* TiSn3S4Se4 [#12], biaxial ε∥ = +2%, (010) plane: DFT-r2SCAN maximum distance from S to its first-shell neighbors 2.607 Å, εzz (z normal to the (010) plane) -1.035 %
* KSbCuO3 [Imm2]: DFT (LDA) (remark: doubtful: it includes the strain energy of another functional's geometry) formation energy per atom -1.20 eV atom⁻¹
* AgAu4Pd [P-6m2]: WC DOS within ~0.2 eV of EF 0.338 states/eV per atom
* Sn [#74]: DFT-r2SCAN DOS within ~0.2 eV of EF 0.437 states/eV per atom, average vF 13.20 10⁵ m/s
* VReS2Te2 [#187]: HSEsol net spin moment 0.25 Bohr magnetons per atom
* FePt [#187], P = 8 GPa: DFT-PBEsol V/N 13.1 Å^3/atom; vs measured: FePt (P4/mmm) at ambient pressure: volume = 13.80 Å³/atom (diffraction)
* RuCu3 [#12], in the unit cell of CoCu3: DFT (LDA) DOS within ~0.2 eV of EF 0.516 states/eV per atom, average vF 4.139 10⁵ m/s
* Ni3Zn [#221], in the unit cell of Ni3Si: DFT-PBEsol Debye temperature ΘD from the average sound velocity 461.2 K
* Cu4SnAs [#99]: MACE-MPA-0 (machine-learned potential) incompressibility 97 GPa
* PtS2 [#164]: PBE+D3(BJ) (remark: without LO-TO splitting) highest phonon wavenumber at q = 0 (without LO–TO splitting) 332 cm⁻¹; vs measured: PtS2 (P-3m1): highest zone-centre phonon = 343 cm⁻¹ (film, Raman)
* Sn3Ge2Si [#156]: DFT (LDA) V/N 26.8 Å^3/atom
* Sc2AlAs3 [P-6m2]: MACE-MPA-0 (machine-learned potential) formation energy per atom -0.84 eV atom⁻¹
* 3R-MoSSe [#160], uniaxial strain ∥ [11-20]: -1%: MACE-MPA-0+D3(BJ) (machine-learned potential) V/N 18.5 Å^3/atom
* VWC [#31]: DFT-PBE lattice parameter a 2.959 Å, length of lattice vector b 5.166 Å, c 4.619 Å, density ρ 11.61 g/cm3, average nearest-neighbor distance ⟨dNN⟩ 2.047 Å, minimum first-shell distance around V 2.015 Å
* Sc3TiN4 [Pm-3m]: DFT-r2SCAN DOS within ~0.2 eV of EF 0.162 states/eV per atom
* ZnSiO3 [#12]: DFT (LDA) incompressibility 193 GPa; vs measured: ZnSiO3 (ilmenite): bulk modulus = 216 GPa (K' assumed 4, static compression XRD)
* alpha-Ga, biaxial ε∥ = -2.4%, (001) plane: DFT-PBEsol lowest optical phonon frequency at Γ (imaginary shown as negative) 88.27 cm⁻¹
* rock salt SrTe [#225], uniaxial strain ∥ [001]: +1.2%: DFT-PBE (remark: without LO-TO splitting) highest phonon wavenumber at q = 0 (without LO–TO splitting) 113 cm⁻¹
* PtNi3Al4 [#146], uniaxial strain ∥ [0001]: -1%: DFT-PBEsol lattice parameter a 6.605 Å, c 8.024 Å, density ρ 7.872 g/cm3, average nearest-neighbor distance ⟨dNN⟩ 2.421 Å, minimum first-shell distance around Ni 2.409 Å, maximum distance from Ni to its first-shell neighbors 2.879 Å
* ordered InSb0.75P0.25 [#215]: DFT-r2SCAN (remark: without LO-TO splitting) highest phonon wavenumber at q = 0 (without LO–TO splitting) 274 cm⁻¹
* ordered NbS0.5Se1.5 [#156]: r2SCAN+rVV10 DOS within ~0.2 eV of EF 0.872 states/eV per atom
* Ga2AlN3 [#146], +2.4% (0001) biaxial strain, out-of-plane dimension fixed: DFT-PBE total (electronic + ionic) dielectric constant 10.9
* C15b HfNi5, uniaxial strain ∥ [110]: -3%: DFT-PBE calculated bandgap 0.00 eV
* MoReSTe3 [#156]: rev-vdW-DF2 formation energy per atom -0.14 eV atom⁻¹
* ordered Si0.5Ge2.5N4 [#6], uniaxial strain ∥ [010]: +1.6%: DFT-PBE (remark: doubtful) hole effective mass mh* harmonically averaged over directions 1.429 m_e, strain energy per atom 3.472 meV atom⁻¹
* olivine FePO4 [Pnma]: rSCAN (remark: not the ground state; doubtful: it includes the strain energy of another functional's geometry) formation energy per atom -2.13 eV atom⁻¹; vs measured: formation enthalpy = -299.6 kcal/mol (heterosite)
* MnPTe3, 2D slab: DFT (LDA) net spin moment 0.31 Bohr magnetons per atom
* InGaAlN3 [P3m1], +2.4% uniaxial strain along [0001]: PET-MAD-S 1.6 (machine-learned potential) V/N 12.6 Å^3/atom
* ordered HgSe0.4Te0.6 [#8]: PET-OMAD-S (machine-learned potential) incompressibility 43 GPa
* ordered Cd0.5Hg0.5ClBr [#11], uniaxial strain ∥ [010]: +0.8%: PBE+D3(BJ) electron effective mass m* 0.35 m_e
* CuAlCr4S8 [#216], biaxial ε∥ = +1.5%, (001) plane: DFT-PBEsol net spin moment 0.86 Bohr magnetons per atom
* GeSi2O6 [#5], biaxial ε∥ = -4.5%, (001) plane: rigid-ion Morse (force field) V/N 12.7 Å^3/atom